{"compound": "cubic CaMgGe", "space_group": "F-43m", "method": "PBE", "calculated energy band gap [eV]": 0.7}
{"compound": "orthorhombic ordered Sn₀.₅Ge₀.₂₅Si₀.₂₅", "space_group": "C222", "method": "PBEsol", "calculated energy band gap [eV]": 0.0}
{"compound": "rock-salt AgI", "method": "HSE06", "calculated energy band gap [eV]": 1.6, "experiment": "AgI (cubic): band gap = 2.8 eV"}
{"compound": "BaTiO3", "space_group": "Amm2", "method": "GW (G0W0 from LDA)", "calculated energy band gap [eV]": 3.8, "experiment": "BaTiO3 (tetragonal perovskite): band gap = 3.2 eV (approximate value)"}
{"compound": "KF", "space_group": "Fm-3m", "system": "+0.5% uniaxial strain along [111]", "method": "HSE06@PBE", "calculated energy band gap [eV]": 8.4, "experiment": "unstrained KF (NaCl structure, Fm-3m): band gap = 11.0 eV (approximate value)"}
{"compound": "trigonal LaYO₃", "space_group": "P3m1", "system": "(0001) in-plane biaxial strain of -1.2%", "method": "GW (G0W0 from PBE)", "calculated energy band gap [eV]": 5.9}
{"compound": "rock-salt NaBr", "space_group": "Fm-3m", "system": "(001) in-plane biaxial strain of -2.4%", "method": "GW (G0W0 from PBE)", "calculated energy band gap [eV]": 6.8, "experiment": "unstrained NaBr (rock-salt, Fm-3m): band gap = 7.5 eV (approximate)"}
{"compound": "cubic Zn₆WO₈", "space_group": "Fm-3m", "system": "under 4 GPa", "method": "HSE03", "calculated energy band gap [eV]": 0.0}
{"compound": "monoclinic SnCdSeTe", "space_group": "Pm", "method": "r2SCAN", "calculated energy band gap [eV]": 0.0}
{"compound": "RbLiTa2O6", "space_group": "Amm2", "system": "-3% biaxial strain in the (001) plane, other dimensions held", "method": "revPBE", "calculated energy band gap [eV]": 2.6}
{"compound": "monoclinic HfZrTi₂Si₄", "space_group": "Pm", "system": "(001) in-plane biaxial strain of +1%", "method": "r²SCAN+rVV10", "calculated energy band gap [eV]": 0.0}
{"compound": "tetragonal ordered Zr₀.₅Ti₀.₅O₂", "space_group": "I-4m2", "system": "(001) in-plane biaxial strain of +1.5%", "method": "HSE06", "calculated energy band gap [eV]": 3.5, "experiment": "unstrained Zr0.5Ti0.5O2 (alloy, Pbcn): band gap = 3.65 eV (diffuse reflectance at room temperature)"}
{"compound": "trigonal WSeTe", "space_group": "P-3m1", "system": "P-3m1-type order, 10% pairs of dissimilar atoms", "method": "PBE", "calculated energy band gap [eV]": 0.5}
{"compound": "MgZnO2", "space_group": "P3m1", "system": "+1.5% shear strain between [1-100] and [11-20]", "method": "HSE06@PBE", "calculated energy band gap [eV]": 3.4, "experiment": "MgZnO2 (alloy, P63mc): band gap = 4.5 eV (film)"}
{"compound": "rhombohedral ScAlO₃", "space_group": "R32", "system": "(10-10) in-plane biaxial strain of +1.5%", "method": "GW (G0W0 from PBE)", "calculated energy band gap [eV]": 6.9}
{"compound": "orthorhombic MoV₂NbC₄", "space_group": "Pmm2", "system": "under 5 GPa", "method": "r2SCAN", "calculated energy band gap [eV]": 0.0}
{"compound": "Ba2ZrTiO6", "space_group": "P4/mmm", "system": "-1% biaxial strain in the (001) plane", "method": "PBE", "calculated energy band gap [eV]": 2.3, "experiment": "unstrained Ba2ZrTiO6 (alloy, Pm-3m): band gap = 3.3 eV (diffuse reflectance)"}
{"compound": "rhombohedral GaAlPSb", "space_group": "R3m", "system": "under biaxial strain of +2% in the (0001) plane, other dimensions fixed", "method": "PBEsol", "remark": "doubtful: the gap is so narrow that the bands may be crossed or inverted", "calculated energy band gap [eV]": 0.1}
{"compound": "pyrite-type MgTe₂", "space_group": "Pa-3", "system": "under biaxial strain of +1.5% in the (111) plane, other dimensions fixed", "method": "LDA", "calculated energy band gap [eV]": 1.0}
{"compound": "trigonal Be₂ZnCd₃SSe₅", "space_group": "P3m1", "method": "PBEsol", "calculated energy band gap [eV]": 0.6}
{"compound": "CdZnSSe", "space_group": "P3m1", "method": "PBE0@PBE", "calculated energy band gap [eV]": 2.3, "experiment": "Cd0.5Zn0.5S0.5Se0.5 (wurtzite, P63mc): band gap = 2.45 eV (film, 300 K, optical transmission)"}
{"compound": "A-type Y₂O₃", "method": "PBEsol", "calculated energy band gap [eV]": 4.1, "experiment": "Y2O3 (bixbyite, Ia-3): band gap = 5.5 eV"}
{"compound": "monoclinic Cd₆SSe₂Te₃", "space_group": "Cm", "method": "GLLB-SC", "calculated energy band gap [eV]": 0.9}
{"compound": "trigonal HfTaMoC₃", "space_group": "P3m1", "system": "+4.5% shear, axes [1-100] and [11-20]", "method": "PBEsol", "calculated energy band gap [eV]": 0.0}